First-principles data

NiSnSb2 (P3m1)
functional: DFT (LDA)
spectral reflectance at 589 nm: 51.98 %
refractive index n (λ = 589 nm): 2.674
absorption index k at 589 nm: 2.963
refractive index n (λ = 193 nm): 0.918
absorption index k at 193 nm: 1.889

NaLiTi2S4 (P2/m), 1 + 1 superlattice
functional: HISS
average volume per atom: 16.8 Å^3/atom

Sr2La2LiCuS2Te4 (Amm2, #38), 1/1 superlattice
functional: PET-OMat-S (machine-learned potential)
average volume per atom: 29.1 Å^3/atom

TaNbSe2S2 (Pm), 2 + 2 superlattice
functional: rVV10
electronic density of states near the Fermi level (within about 0.4 eV): 0.525 states/eV per atom

MgPtAl (P6_3/mmc, #194)
functional: DFT (r2SCAN)
average volume per atom: 15.9 Å^3/atom

La4MgAgPb2 (P4/nmm), 2 + 2 superlattice
functional: PET-MAD-S 1.6 (machine-learned potential)
remark: doubtful: it relaxed to a cell whose proportions differ from the given one's by over 8%
formation energy: -0.50 eV per atom

Au3GaSe4 (I-42m, #121)
functional: DFT (PBEsol)
average volume per atom: 24.4 Å^3/atom

fcc cobalt metal
functional: TM
electronic density of states near the Fermi level (within about 0.4 eV): 1.001 states/eV per atom
spin polarization around the Fermi energy: -70.45 %
highest spin magnetic moment among all atomic sites: 1.702 μB
experiment: Co (cubic close-packed (fcc), nanocrystalline, Fm-3m): ordered moment 1.8 μB (film, 21.6 nm, for Co, 300 K, SQUID magnetometry)